Computed values

formula  symmetry  system  method  remark  result  experiment
monoclinic Cu<sub>8</sub>Ru<sub>3</sub>  C2/m  substitutional silver on the ruthenium site (next to 11 Cu and 1 Ru), 1 of 9 replaced  DFT (r2SCAN)  -  DOS within ~0.4 eV of E<sub>F</sub> 0.918 states/eV per atom  -
Pb8S5Se3  Pmm2  neutral H interstitial, 32-atom cell, from the pure elements  hybrid DFT (HSE06)  doubtful: it includes the strain energy of another functional's geometry  E<sub>form</sub> 1.31 eV  -
(11-20)-oriented rhombohedral NiCo<sub>2</sub>Fe<sub>2</sub> surface  R3m  3.7 Å thick layer  DFT-PBEsol  -  net magnetic moment μ 1.93 μB/atom  -
trigonal H<sub>2</sub>Cd<sub>2</sub>O<sub>3</sub>  P-3m1  2D sheet, layer count 1  DFT (r2SCAN)  -  ionization energy 4.00 eV  -
orthorhombic AlPd<sub>2</sub>  Pnma  -  v2-sregTM  -  DOS within ~0.4 eV of E<sub>F</sub> 0.357 states/eV per atom  -
orthorhombic CaF<sub>2</sub>  Pnma  neutral interstitial nitrogen, 48-site supercell  DD-r²SCANH  doubtful  theoretical widest DOS gap near the Fermi level E<sub>F</sub> 6.630 eV  undoped CaF2 (Fm-3m): band gap = 12.1 eV
(010)-oriented monoclinic ordered Mg<sub>0.5</sub>Cd<sub>0.5</sub>Se surface  Cm  6.4 Å thick layer  hybrid DFT (HSE06)  -  ionization energy 6.43 eV  -
orthorhombic YLa<sub>3</sub>Sb<sub>4</sub>  Cmmm  -  PET-OMat-S (machine-learned potential)  -  mean atomic volume 33.8 Å³/atom  -
monoclinic Ga<sub>2</sub>NAs  Pm  neutral vacancy on the arsenic sublattice (site 3 of 3), 24-site supercell  DFT (r2SCAN)  -  mean outward NN displacement Δr around the defect -0.135 Å; maximum change in position of a host atom 0.401 Å  -
rhombohedral SnGeO<sub>3</sub>  R-3  2D sheet, 2L  r²SCAN+rVV10  -  energy of cleavage 0.28 J m-2  -
La2Rh5B4  Fmmm  -  DFT (r2SCAN)  -  mean atomic volume 14.3 Å³/atom  volume = 14.17 Å³/atom (diffraction)
V<sub>2</sub>Ti  -  slab cut parallel to the (10-10) plane, film thickness ~13 Å  DFT-PBEsol  -  DOS within ~0.2 eV of E<sub>F</sub> 1.645 states/eV per atom  -